DFT results

| crystal | space group | system | experiment | method | remark | result |
|---|---|---|---|---|---|---|
| orthorhombic ordered Cd<sub>0.6</sub>Zn<sub>0.2</sub>Hg<sub>0.2</sub>Se<sub>0.2</sub>Te<sub>0.8</sub> | C222 | - | - | SevenNet-0 (machine-learned potential) | - | shear modulus (Hill average) 10.71 GPa; Young's modulus (Hill average) 29.29 GPa; highest zone-centre vibration of the computed cell 162.0 cm⁻¹; energy of mixing from Cd3Hg2SeTe4 and Cd3Zn2SeTe4 in the I-4m2 structure 0.685 meV/atom; Poisson's ratio (Hill average) 0.368; longitudinal speed of sound in a polycrystal 2.953 km/s |
| monoclinic ordered Ta<sub>0.5</sub>Nb<sub>0.5</sub>Si<sub>2</sub> | P2 | aluminum substituting for silicon (site 1 of 8), 4.17% Al doping | - | PBEsol | - | density of states within about 0.4 eV of the Fermi level 0.310 states/eV per atom |
| rhombohedral ordered CdSe<sub>0.5</sub>Te<sub>0.5</sub> | R3m | neutral antisite tellurium on the selenium sublattice, 28-atom simulation cell, with respect to the elemental phases | - | PET-OMat-S+D3(BJ) (machine-learned potential) | - | defect formation energy 0.34 eV |
| orthorhombic magnesium silicon arsenide (010) | Pna2<sub>1</sub> | film thickness 4.2 Å | bulk MgSiAs2 (I-42d): optical gap 1.83 eV (at an unstated temperature) | GLLB-SC | - | calculated smallest direct gap 2.665 eV |
| Tl2VCS | P-6m2 | (11-20) surface, 3.5 Å film | - | r²SCAN | - | electron affinity 3.02 eV |
| GaAlB2N4 | P3m1 | (11-20) surface, 5.8 Å film | - | PBE | - | mean distance to the nearest neighbour 1.556 Å; distance between the film's outermost nuclei 4.831 Å; shortest distance between two atoms 1.446 Å |
| trigonal Nb-Mo compound NbMo<sub>2</sub> (0001) | P-3m1 | film thickness 5.6 Å | - | rVV10 | doubtful: it includes the strain energy of another functional's geometry | surface energy 3.36 J/m2 |
| WSiGe | Pmmn | (010) surface, 12.0 Å film | - | PBEsol | - | mean distance to the nearest neighbour 2.600 Å; distance between the film's outermost nuclei 10.94 Å; shortest distance between two atoms 2.501 Å |
| hexagonal Al-Cu compound AlCu (11-20) | P-6m2 | film thickness 13.8 Å | bulk AlCu (body-centered orthorhombic): band gap 0 eV (metallic, no gap) | PBE | - | calculated band gap 0.00 eV |
| monoclinic Mg-La-In compound MgLa<sub>6</sub>In | Cm | neutral vacant lanthanum site (site 5 of 6), 24-atom simulation cell | - | PBE | - | mean outward shift of the defect site's first shell of neighbours -0.040 Å; largest shift of a host atom 0.187 Å |
| tetragonal ordered In<sub>0.6</sub>Al<sub>0.4</sub>P | I-4m2 | - | In0.6Al0.4P (alloy, P63mc): band gap 2.23 eV (nanostructure, 300 K, photoluminescence) | r²SCAN | - | calculated band gap 1.67 eV |
| white tin (tin) | - | - | volume 27.06 Å³/atom (298 K, diffraction) | MACE-MPA-0 (machine-learned potential) | - | volume 28.4 Å³/atom |
| trigonal ZrSSe | P3m1 | sheet, 3L | - | PBE+D3(BJ) | - | ionization energy 5.76 eV |
| Sc-Cd compound ScCd<sub>3</sub> | - | (0001) film, ≈7-Å-thick layer | - | PBE | doubtful | density of states within about 0.2 eV of the Fermi level 0.572 states/eV per atom |
| ε-dititanium nitride (100) | P4<sub>2</sub>/mnm | film thickness 12.4 Å | - | PBE | - | work function 3.28 eV |
| SnGe3O8 | P2 | - | - | PBEsol | - | density 6.494 g/cm³; mean distance to the nearest neighbour 1.886 Å; lattice constant a 4.444 Å; lattice constant b 5.444 Å; lattice constant c 4.912 Å; β of the conventional cell 91.37 ° |
| rhombohedral germanium monoselenide | R3m | sheet, 2L | GeSe (orthorhombic (GeS-type, Pnma)): ionisation energy 5.47 eV (photoemission) | HSE06@PBE | doubtful | ionization energy 5.84 eV |
| tetragonal Zr-Ir compound Zr<sub>2</sub>Ir (101) | I4/mcm | film thickness 10.6 Å | - | r²SCAN | - | work function 3.78 eV |
| ZrPtS2Se2 | P3m1 | As substituting for S (next to 3 Zr), 1 in 8 | - | LDA | - | density of states within about 0.4 eV of the Fermi level 0.184 states/eV per atom |
| orthorhombic ordered W<sub>0.5</sub>Mo<sub>0.5</sub>N (100) | Imm2 | film thickness 5.7 Å | - | LDA | doubtful | density of states within about 0.2 eV of the Fermi level 0.376 states/eV per atom |
| orthorhombic nickel indium antimonide (Ni<sub>2</sub>InSb) | Pmn2<sub>1</sub> | (100) surface plane, film thickness 5.8 Å | - | r²SCAN | - | work function 4.61 eV |
| SmPd2Ga2 | I4/mmm | - | a = 4.217, c = 10.414 Å (298 K, diffraction) | LDA | - | lattice constant a 4.058 Å; lattice constant c 10.82 Å; density 9.372 g/cm³; mean distance to the nearest neighbour 2.613 Å; shortest distance between two atoms 2.482 Å |
| monoclinic scandium indium gallium nitride (ScInGaN<sub>3</sub>) | P2<sub>1</sub>/m | (100) surface plane, film thickness 11.1 Å | - | PET-OMAD-S (machine-learned potential) | - | surface energy 2.56 J/m2 |
| monoclinic zirconium tin selenide (ZrSnSe<sub>4</sub>) | P2/m | indium substituting for tin, 1 of 4 replaced | - | PBE+D3(BJ) | - | substitution energy 0.22 eV |
| YScInN3 | C2/m | Cd substituting for In (site 2 of 2), 25% Cd | - | r²SCAN | - | calculated widest gap near the Fermi level 1.660 eV; calculated gap between filled and empty levels 0.000 eV |
| BiInO3 | Pnma | (100) surface, 6.1 Å film | - | PBE | - | mean distance to the nearest neighbour 2.129 Å; distance between the film's outermost nuclei 4.931 Å; shortest distance between two atoms 2.097 Å |
| CuAu-ordered Ga<sub>0.5</sub>Al<sub>0.5</sub>As | - | - | - | PET-OMAD-S (machine-learned potential) | - | volume 22.8 Å³/atom |
| BaSi | Cmcm | (100) surface, 12.3 Å film | - | LDA | doubtful: it includes the strain energy of another functional's geometry | surface energy 0.91 J/m2 |
| VTaNbC3 | Imm2 | (010) surface, 4.4 Å film | - | PET-MAD-S 1.6 (machine-learned potential) | - | surface energy 1.77 J/m2 |
| tetragonal SnPbSeTe | I-4m2 | - | - | MS2 | doubtful: it includes the strain energy of another functional's geometry | energy of formation -0.35 eV/atom |
| tetragonal ordered InP<sub>0.4</sub>As<sub>0.4</sub>Sb<sub>0.2</sub> | I-4m2 | - | - | MACE-MPA-0+D3(BJ) (machine-learned potential) | - | volume 28.6 Å³/atom |
| thenardite (sodium sulphate) | Fddd | (010) surface plane, film thickness 12.2 Å | - | rSCAN | doubtful: it includes the strain energy of another functional's geometry | surface energy 0.49 J/m2 |